Computed values

Crystal; Space group; Case; measured; Method; Remark; Result
half-Heusler PtHfGe; -; -; -; LDA; -; m_h* (harmonic average over directions) 0.283 m_0
Zn4MgS4Se; R3m, no. 160; (0001)-plane biaxial strain: +2.4%, cell clamped out of plane; -; PBEsol; -; "m_h* (harmonic average over directions) 0.412 m_0; E(ε) − E(0) 11.12 meV per atom; average in-plane stress (tensile positive) 3.619 GPa"
Mo2BiAuO6; Pmm2, no. 25; -; -; PBE; -; electronic density of states near the Fermi level (within about 0.2 eV) 0.410 states/eV per atom
YIn3Sc4N8; Pm, no. 6; biaxially strained by +0.8% in the (001) plane; -; r2SCAN; -; mean atomic volume 12.5 A^3/atom
B4AlNSb4; R3m; -; -; SevenNet-0 (machine-learned potential); -; "arithmetic mean of the Voigt and Reuss shear moduli 32.11 GPa; Young's modulus (Voigt–Reuss–Hill average) 85.66 GPa; second-order elastic constant C11 142.9 GPa; second-order elastic constant C12 76.47 GPa; second-order elastic constant C13 49.91 GPa; second-order elastic constant C33 137.7 GPa"
InCuNi; P3m1, no. 156; -; -; PBEsol; -; formation enthalpy -0.06 eV atom⁻¹
ScB5N6; P-62m, no. 189; with the lattice vectors of AlB5N6; -; PBE+D3(BJ); -; "average nearest-neighbor distance ⟨d_NN⟩ 1.477 angstrom; mean distance d_avg of the 3 nearest atoms from the Sc site 1.915 angstrom"
AlGaO3; R3c, no. 161; biaxially strained by +1.2% in the (0001) plane; -; PET-OMat-S (machine-learned potential); -; "E(ε) − E(0) 3.994 meV per atom; average in-plane stress (tensile positive) 5.595 GPa"
orthorhombic AlYO3; -; +1% uniaxial deformation along [001]; -; PET-OMat-S (machine-learned potential); -; "E(ε) − E(0) 0.935 meV per atom; uniaxial stress (+ tensile, − compressive) 2.863 GPa"
HgBr; I4/mmm, no. 139; under +2.25% shear between [110] and [001]; -; PET-OMAD-S+D3(BJ) (machine-learned potential); -; "E(ε) − E(0) 0.418 meV per atom; σ_shear 0.217 GPa"
Mo2ZrHfO8; C222, no. 21; -; -; MACE-MPA-0 (machine-learned potential); without LO-TO splitting; ω_max(Γ) 711 cm-1
Au2ReCl6; R-3, no. 148; -; -; rVV10; not the ground state; "second-order elastic constant C11 30.55 GPa; second-order elastic constant C12 30.84 GPa; second-order elastic constant C13 14.41 GPa; second-order elastic constant C33 37.25 GPa; second-order elastic constant C44 5.65 GPa; highest spin magnetic moment among all atomic sites 1.681 μB"
GeSi3; R3m, no. 160; biaxially strained by -2% in the (0001) plane; -; PET-OMat-S (machine-learned potential); -; "E(ε) − E(0) 10.58 meV per atom; average in-plane stress (tensile positive) -4.131 GPa"
Sr2HfZrO6; P21/c; +1.6% biaxial strain in the (001) plane; -; HSE06@PBE; -; calculated direct gap E_g,dir 5.619 eV
Se; P3121, no. 152; (0001)-plane biaxial strain: -2.25%, cell clamped out of plane; -; PBE+D3(BJ); -; "average nearest-neighbor distance ⟨d_NN⟩ 2.450 angstrom; shortest Se nearest-neighbour distance 2.450 angstrom; maximum first-shell bond length around selenium 2.450 angstrom"
AlGa3Ti4; Pmmm, no. 47; -; -; rev-vdW-DF2; -; calculated VBM–CBM gap 0.00 eV
GeSi4; R3m, no. 160; biaxially strained by -1% in the (10-10) plane; -; PET-OMAD-S (machine-learned potential); -; mean atomic volume 20.2 A^3/atom
AlBiPAs; P3m1, no. 156; -; -; r2SCAN; -; calculated VBM–CBM gap 0.00 eV
hexagonal Gd2O3; P-3m1, no. 164; biaxially strained by +1% in the (0001) plane; unstrained Gd2O3 (Ia-3): band gap = 5.3 eV (approximate); PBEsol; -; calculated VBM–CBM gap 2.98 eV
cubic perovskite CsCaF3; Pm-3m; -; -; PBE0@PBE; -; calculated direct gap E_g,dir 10.18 eV
cubic perovskite SnPbO3; -; -; SnPbO3 (Fd-3m): band gap = 2.8 eV (powder, UV-vis diffuse reflectance); PBE; -; calculated VBM–CBM gap 1.52 eV
Sr2ZrPbO6; P4/mmm; -; -; optB88-vdW; -; calculated VBM–CBM gap 1.95 eV
NiCoSi4; P4/mmm, no. 123; biaxially strained by -4.5% in the (001) plane; -; PBE; -; mean atomic volume 12.6 A^3/atom
Ti4S5Se3; P3m1; P3m1 order with 10% unlike pairs; -; PET-MAD-S 1.6 (machine-learned potential); doubtful: it includes the strain energy of another functional's geometry; formation enthalpy -1.27 eV atom⁻¹